Simulation summary

compound  symmetry  system  theory  remark  result  experiment
NiFe3Ta2  R-3m  -  PBEsol+DMFT  -  largest persistent d-electron local moment in the paramagnet 0.746 Bohr magnetons; largest equal-time local magnetic moment of any d shell 1.913 Bohr magnetons  -
AgTlO2  R-3m  (11-20) surface, 5.1 Å film  HSE06  doubtful: this k-mesh is coarse for a metal  electron affinity 4.6 eV  -
Cd2Mg2S3Se  Cm  -  TASK  -  electron effective mass m* 0.28 m₀  -
ZrScN2(11-20) surface  R-3m  d_slab = 4.8 Å  PBEsol  -  density of states N(E) averaged over approximately E_F ± 0.2 eV 0.374 states/eV per atom  -
AlKRbF5  Pmmm  Cl_F (2-fold site), 1-in-20 replacement  HSE06  -  theoretical maximum gap around the Fermi energy 7.197 eV; theoretical gap between the highest occupied and lowest unoccupied levels 7.197 eV  -
AgCuCd2Ti8  Pmm2  -  PET-OMat-S (machine-learned potential)  doubtful: it relaxed to a cell whose proportions differ from the given one's by over 8%  shear sound speed (polycrystalline) 2.369 km/s; Θ_D (elastic) 305.7 K  -
In4P2AsSb  Pmm2  O_P (site 3 of 3), 1-in-8 replacement  r2SCAN  doubtful: the moment doesn't fit the electron count, so bands are partly filled on this k-mesh  total spin moment per cell 0.556 Bohr magnetons; highest spin magnetic moment among all atomic sites 0.025 Bohr magnetons  -
AuYMg2  F-43m  -  r2SCAN  -  lattice parameter a 6.984 Å  -
TiTa2Nb5  I4/mmm  neutral Nb vacancy (next to 8 Nb), 32-atom cell  r2SCAN  -  average outward breathing displacement of the defect's nearest neighbours -0.109 Å; greatest distance moved by any host atom 0.109 Å  -
NiAs-type vanadium(II) sulfide  P6_3/mmc  -  r2SCAN  -  mean atomic volume 13 Å3/atom  volume 14.21 Å³/atom (diffraction)
Li6UO6  R-3m  -  HSE06  -  mean atomic volume 11 Å3/atom  volume 11.35 Å³/atom (diffraction)
ZnAg4Sc5(1 1 0) surface  P4/mmm  d_slab = 4.8 Å  PET-OMAD-S (machine-learned potential)  -  specific surface energy 1.2 J m⁻²  -